Simulation summary

Ru5PdGa6 [Immm]
functional: r²SCAN
formation energy: -0.41 eV/atom

cubic Fe16ScTi3Zr4 [P-43m, cubic]
functional: r²SCAN
formation energy: -0.21 eV/atom

orthorhombic O2Te [Pbcn, orthorhombic]
functional: r²SCAN
formation energy: -1.04 eV/atom
measured: O2Te (P43212): formation enthalpy = -322.7 kJ/mol (298.15 K)

tetragonal N2O2Sc3Ti [P4/mmm, tetragonal], ISPIN = 1
functional: r²SCAN
formation energy: -2.61 eV/atom

monoclinic Fe7H4O12 [Cm, monoclinic]
functional: r²SCAN+U+rVV10
formation energy: -1.43 eV/atom

TiVO4(NO3) [P21/m]
functional: r²SCAN+rVV10
formation energy: -1.93 eV/atom

orthorhombic AlEr2In3La2 [Fmm2, orthorhombic]
functional: r²SCAN
formation energy: -0.51 eV/atom

cubic Ca2Se4Ti [Fd-3m, cubic]
functional: r²SCAN
formation energy: -1.72 eV/atom

SrCaMoO5 [P21]
functional: r²SCAN
formation energy: -2.79 eV/atom

orthorhombic Sc4Si [Pbcm, orthorhombic]
functional: r²SCAN
formation energy: -0.33 eV/atom

monoclinic F6HNaTi [C2/c, monoclinic]
functional: HSEsol
formation energy: -3.03 eV/atom

Sr5As2O2 [Ima2]
functional: r²SCAN
formation energy: -2.06 eV/atom

orthorhombic C3Nb3Sb [Pmmm, orthorhombic]
functional: r²SCAN
formation energy: -0.03 eV/atom

hexagonal AlCo3Hf2 [P63/mmc, hexagonal]
functional: r²SCAN
formation energy: -0.37 eV/atom

triclinic AlCu2FeO5 [P1, triclinic]
functional: r²SCAN+U
formation energy: -1.75 eV/atom

orthorhombic AuBiRb2 [Cmcm, orthorhombic]
functional: r²SCAN
formation energy: -0.52 eV/atom

monoclinic Cu2Ni2O5 [P2/m, monoclinic]
functional: r²SCAN+U
formation energy: -0.89 eV/atom

monoclinic Ni2Sb2Se5 [Cm, monoclinic]
functional: r²SCAN+rVV10
formation energy: -0.28 eV/atom

tetragonal B3Ni5 [P4/ncc, tetragonal]
functional: r²SCAN
formation energy: -0.25 eV/atom

LaGe3N5 [Pna21]
functional: r²SCAN
formation energy: -0.55 eV/atom

monoclinic IrLaO5Y [C2/m, monoclinic]
functional: r²SCAN+rVV10
formation energy: -2.74 eV/atom

monoclinic In2MgN4Sr2 [C2/c, monoclinic]
functional: r²SCAN
formation energy: -0.51 eV/atom

orthorhombic BNiTa [Pnma, orthorhombic]
functional: revTPSS
formation energy: -0.71 eV/atom

monoclinic NbNi2O6Sc [P21/c, monoclinic]
functional: r²SCAN+U
formation energy: -2.53 eV/atom

orthorhombic Cu3FS [Pbcm, orthorhombic]
functional: r²SCAN+rVV10
formation energy: -0.65 eV/atom

tetragonal FeO4Os [I41md, tetragonal]
functional: r²SCAN+U
formation energy: -1.43 eV/atom

TlAg2AsS4 [I-42m]
functional: r²SCAN
formation energy: -0.23 eV/atom

rhombohedral AsBaFe3O7 [R-3m, rhombohedral]
functional: r²SCAN+U
formation energy: -1.85 eV/atom

orthorhombic MoN5Ti3 [Pmma, orthorhombic]
functional: r²SCAN
formation energy: -1.45 eV/atom

Bi5Au2S3 [Cmmm], no spin
functional: r²SCAN+rVV10
formation energy: -0.19 eV/atom

orthorhombic FNW [Imma, orthorhombic], ISPIN = 1
functional: r²SCAN
formation energy: -0.96 eV/atom

monoclinic Mn(O2)(OH)2·4H2O [C2/c, monoclinic]
functional: HSE06+D3
formation energy: -1.03 eV/atom